Calculated properties

Calculations on Ni2PdPt2Fe5 (#47) with EAM (force field) yield a bulk elastic modulus of 165 GPa.

Calculations on RuY2Ca (110) (#123) (4.8 Å film) with rev-vdW-DF2 yield an average DOS within approximately ±0.2 eV of the Fermi level of 1.060 states/eV per atom.

Calculations on a (010) surface slab of Al2Cu2Ni (about 7 Å thick ({001} on the underlying tetragonal axes), with Ga for the outermost Al) with SG4 yield an average DOS within approximately ±0.2 eV of the Fermi level of 0.382 states/eV per atom.

Calculations on the (001) surface of Mg2Zr2Zn (I4/mmm) (10.3 Å film) with HSE06 hybrid DFT yield a calculated energy band gap of 0.00 eV.

With PBEsol+DMFT, we obtain for Al3CuRu2 (#123) a largest screened d-shell local moment in the paramagnetic phase of 0.043 μB, a max. instantaneous d moment of 1.355 μB and a quasi-particle mass in units of the bare band mass of 1.082.

Calculations on the point defect Vac_Se^× (site 2 of 2) in ordered ZnS0.5Se0.5 (#26) (32-atom cell, from the pure elements) with r²SCAN+D4 yield a ΔEf of 3.64 eV.

With PET-MAD-S 1.6 (machine-learned potential), we obtain for ZnCdMg2S3Te (#6) a bulk elastic modulus of 55 GPa.

Calculations on Rh4PtGa5 (P4/mmm) with HSEsol yield an average DOS within approximately ±0.2 eV of the Fermi level of 0.247 states/eV per atom.

Calculations on the point defect Vac_U^× in rhombohedral CaUO4 (24-atom cell, from the pure elements) with r2SCAN meta-GGA yield a ΔEf of 22.71 eV.

Calculations on the point defect Nb_Ta in Ni2TaMg (#123) (1 in 8) with r²SCAN+SOC yield an average DOS within approximately ±0.4 eV of the Fermi level of 0.616 states/eV per atom.

Calculations on the point defect Ga_Pt in PtRb3H5 (#127) (1 in 4) with HSE06 hybrid DFT (remark: doubtful: two programs disagree under PBEsol) yield a substitution energy E_sub of 2.76 eV.

Calculations on 2H-TaS2 with TM yield an average DOS within approximately ±0.4 eV of the Fermi level of 0.626 states/eV per atom.

With GGA-PBEsol, we obtain for NiFeLa4O8 (#12) a formation enthalpy of -2.74 eV atom⁻¹.

Calculations on NiSrH6 (#166) with r²SCAN+rVV10 yield a V/N of 9.2 Å³ per atom.

Calculations on Zn2Ag3CuSr4 (#8) with MACE-MPA-0 (machine-learned potential) yield a bulk elastic modulus of 21 GPa.

With TPSS, we obtain for In4Al2P3As3 (R3) (remark: doubtful: it includes the strain energy of another functional's geometry) a formation enthalpy of -0.29 eV atom⁻¹.

Calculations on Pd6YSb (#123) with r2SCAN meta-GGA yield a V/N of 16.7 Å³ per atom.

Calculations on the (010) surface of R-Nb2O5 (C2/m) (9.6 Å film) with HSE06 hybrid DFT yield a calculated minimum direct energy gap of 3.750 eV. When bulk Nb2O5 (orthorhombic T-phase, Pbam) is measured, the band gap is 3.42 eV (powder, UV-vis spectroscopy).

With optB88-vdW, we obtain for Co3FeGe (001) (#63) (5.9 Å film) a WF of 4.73 eV.

With r2SCAN meta-GGA, we obtain for the point defect P_S in MnS (#119) (1 in 16) (remark: doubtful) a net μ_spin per cell of 0.027 μB and a maximum local spin moment of 4.128 μB.

With r²SCAN+SOC, we obtain for the (110) surface of ZrAg2In (Fm-3m) (7.1 Å film) a surface formation energy of 1.26 J/m^2.

With HSE06 hybrid DFT, we obtain for a (010) surface slab of Ru2LaB2 (about 9 Å thick, with Y for the outermost La) a WF of 4.15 eV.

With DD-RSH-CAM, we obtain for the point defect N_O (site 1 of 4) in ordered Mg0.25Zn0.75O (#26) (6.25% N) (remark: doubtful) a calculated largest spacing between adjacent energy levels near the Fermi level of 3.711 eV. In experiments on Mg0.25Zn0.75O (alloy, wurtzite, P63mc), the band gap is 3.8 eV (film, 300 K, optical absorption).

With r2SCAN meta-GGA, we obtain for RbGeVCl6 (11-20) (#149) (6.5 Å film) a magnetic moment of 0.22 μ_B/atom.